First-principles data

When EuHfO3 (Pnma) is calculated with r2SCAN, the volume per atom is 13.5 A^3/atom.
We ran PBE on UAs (Pm-3m) and found that its volume per atom is 21.7 A^3/atom. Measurements on UAs (Fm-3m) find a volume of 23.96 Å³/atom (diffraction).
When H2SO4 (P21/c) is calculated with r²SCAN+D4, the volume per atom is 10.1 A^3/atom. Experiment gives H2SO4 (C2/c) a volume of 11.15 Å³/atom (diffraction).
When K2LiScSb2 (P-4m2) is calculated with r2SCAN, the volume per atom is 31.8 A^3/atom.
When AgInSn2S6 (I41/amd) is calculated with r2SCAN, the volume per atom is 23.1 A^3/atom.
When PaTc3C (Pm-3m) is calculated with r2SCAN, the volume per atom is 14.6 A^3/atom.
We ran r²SCAN+rVV10 on CsHgI3 (P4/mbm) and found that its volume per atom is 43.5 A^3/atom.
When Sb2TeSe2 (R3m) is calculated with rev-vdW-DF2, the volume per atom is 28.8 A^3/atom. When it is measured, the volume is 28.79 Å³/atom (diffraction).
When Cu2Sc3F15 (P2/m) is calculated with r2SCAN, the volume per atom is 15.5 A^3/atom.
We ran r²SCAN+rVV10 on GaSBr (P3m1) and found that its volume per atom is 24.8 A^3/atom.
We ran r2SCAN on Ag2Se (Pnma) and found that its volume per atom is 20.4 A^3/atom. Measurements on Ag2Se (P212121) find a volume of 19.86 Å³/atom (290 K, diffraction).
We ran r2SCAN on WMoO6 (Pc) and found that its volume per atom is 13.3 A^3/atom.